Simulation summary

compound & space group & case & functional & calculated band gap [eV] & observed \\
\hline
GaAlO$_3$ & R3c & +3% uniaxial strain along [0001] & PBE+D3(BJ) & 3.78 & GaAlO3 (alloy, R-3c): band gap 6.45 eV (film, XPS energy-loss onset) \\
tetragonal tin monoxide & - & +1.6% biaxial strain in the (001) plane, other dimensions held & PBE+D3(BJ) & 0.26 & unstrained SnO (P4/nmm): band gap 0.7 eV (indirect, optical absorption) \\